Calculated properties

We ran DFT-PBE on a Ga_In center in indium metal (I4/mmm) (6.25% Ga doping) and found that its DOS within ~0.4 eV of E_F is 0.442 states/eV per atom.
When an Al_Ga center in ScGaN2 (R-3m) (+1% equibiaxial strain in (0001) ∥ cubic {111}, replacing 1 in every 7) is calculated with WC (remark: doubtful: it includes the strain energy of another functional's geometry), the energy of substitution is -2.15 eV.
We ran DFT-PBEsol on the lutetium nickel borocarbide (100) surface (I4/mmm) (d_slab = 5.1 Å) and found that its E_surf is 2.59 J/m^2.
We ran DFT-PBEsol on the CdMnTe2 (11-20) surface (P-3m1) (d_slab = 6.2 Å) and found that its E_surf is 0.44 J/m^2.
When cubic boron monoarsenide is calculated with GFN1-xTB (tight binding), the B_0 is 158 GPa. As measured, it has a bulk modulus of 142 GPa (cubic, single crystal).
When InGa2Al3N6 (P3m1) is calculated with PBEsol+D3, the computed maximum gap around the Fermi energy is 1.042 eV and the computed energy of the lowest unoccupied state relative to the highest occupied state is 1.042 eV.
We ran DFT (LDA) on I substituting for Se (next to 3 Bi) in MnBi2Se2Te2 (P1) (1 in 8) (remark: doubtful: it includes the strain energy of another functional's geometry) and found that its energy of substitution is 0.34 eV.
When a S_Br center (next to 3 Pb) in Pb2SnBr2I4 (P3m1) (site fraction 1/8) is calculated with PBE+D3(BJ), the total magnetization of the cell is 0.965 μB and the maximum spin magnetic moment on a single atom is 0.218 μB.
When a Va_Sb⁰ center (site 3 of 3) in BiSb3Se3Te3 (Cm) (30-atom simulation cell, with respect to the elemental phases) is calculated with DFT (LDA) (remark: doubtful: it includes the strain energy of another functional's geometry), the E_f is 2.66 eV.
We ran AM05 on a Ga_Zn⁰ center in IGZO (R3m) (28-atom supercell) and found that its computed maximum gap around the Fermi energy is 1.347 eV and its computed energy of the lowest unoccupied state relative to the highest occupied state is 0.000 eV. As measured, undoped ZnInGaO4 (R-3m) has a band gap of 3.27 eV (powder, optical gap).
When the ZrTiSi4 (110) surface (F222) (d_slab = 8.5 Å) is calculated with DFT-PBE, the DOS within ~0.2 eV of E_F is 0.606 states/eV per atom.
We ran HSE06@PBE on Sb2S3 (Pnma) and found that its computed energy band gap is 1.71 eV. Measurements on it find a band gap of 1.72 eV (stibnite).
We ran DFT-PBE on AgCuCl2 (P3m1) and found that its effective mass of electrons is 0.21 m0.
We ran PET-OMat-S (machine-learned potential) on a nanosheet of Ge2CrWTe6 and found that its heat of formation is 0.01 eV atom⁻¹.
We ran AM05 on La2ScS3 (Immm) and found that its computed energy band gap is 0.00 eV.
We ran DFT-r2SCAN on the Nowotny–Juza LiMgAs (110) surface (d_slab = 4.4 Å) and found that its E_surf is 0.70 J/m^2.
We ran DFT-r2SCAN on a Va_Cd⁰ center (next to 1 S and 3 Se) in Cd2SSe (P3m1) (32-atom simulation cell, with respect to the elemental phases) (remark: doubtful: it includes the strain energy of another functional's geometry) and found that its E_f is 3.65 eV.
We ran HSE06@PBE on MgCdTe2 (P-4m2) and found that its computed maximum gap around the Fermi energy is 2.167 eV and its computed energy of the lowest unoccupied state relative to the highest occupied state is 2.167 eV.
We ran DFT-PBE on an In_Si center in LiSi2N3 (Cmc2_1) (site fraction 1/12) and found that its energy of substitution is 5.85 eV.
When the MnZn (110) surface (Pm-3m) (d_slab = 6.2 Å) is calculated with DFT-PBEsol, the E_surf is 1.85 J/m^2.
When Zr2TaAu (Ama2) is calculated with PET-MAD-S 1.6 (machine-learned potential), the heat of formation is -0.24 eV atom⁻¹.
We ran PBE+U on LiCuAl10O16 (P2/m) (remark: doubtful: it includes the strain energy of another functional's geometry) and found that its energy of mixing ΔE_mix (reference states: LiAl5O8 and CuAl5O8, both in space group Pmna) is 2.796 meV per atom.
When a (010)-oriented slab of Ba2GeSi (~8 Å thick, indexed on the ordered crystal's axes, outermost Si replaced by Sb) is calculated with PBE+D3(BJ), the electron work function is 3.15 eV.
When Ti3Se4 (P63/m) is calculated with DFT-PBEsol, the length of lattice vector a is 9.790 Å and the c is 3.500 Å.
We ran DFT-PBEsol on the Mn3FeTe4 (10-10) surface (P-3m1) (d_slab = 10.6 Å) and found that its E_surf is 0.67 J/m^2.
We ran DFT-PBE on the HfZrN2 (010) surface (C2/m) (d_slab = 6.5 Å) and found that its E_surf is 2.66 J/m^2.
We ran PBE0 on Zn3CdO4 (P-43m) (remark: doubtful: it includes the strain energy of another functional's geometry) and found that its energy of mixing ΔE_mix (reference states: CdO and ZnO, both in space group F-43m) is 24.86 meV per atom.
We ran DFT-r2SCAN on a F_O center (site 3 of 4) in ZrHf3O8 (P2/m) (site fraction 1/16) and found that its computed maximum gap around the Fermi energy is 3.618 eV and its computed energy of the lowest unoccupied state relative to the highest occupied state is 0.607 eV.
We ran HSE06@PBE on the (110) surface of zinc-blende GaN (F-43m) (6.4 Å film) and found that its CBM depth below vacuum is 3.86 eV. In experiments on GaN (P63mc), the electron affinity is 4.06 eV (approximate).
We ran PET-OMat-S (machine-learned potential) on a Va_Ge⁰ center (site 1 of 6) in Ge6Si (C2/m) (in the silicon-rich limit, using a cell of 42 atoms) and found that its E_f is 2.66 eV.
When the SnGe3 (11-20) surface (R3m) (4.2-Å-thick slab passivated with hydrogen) is calculated with PBE+D3(BJ), the ionization energy is 4.80 eV.
When a nanosheet of 3R-molybdenum(IV) sulfide (R3m) (2L) is calculated with rVV10 (remark: doubtful), the ionization energy is 5.58 eV. Experiment gives MoS2 (2H monolayer, P63/mmc) an ionisation energy of 6.02 eV (monolayer, UPS).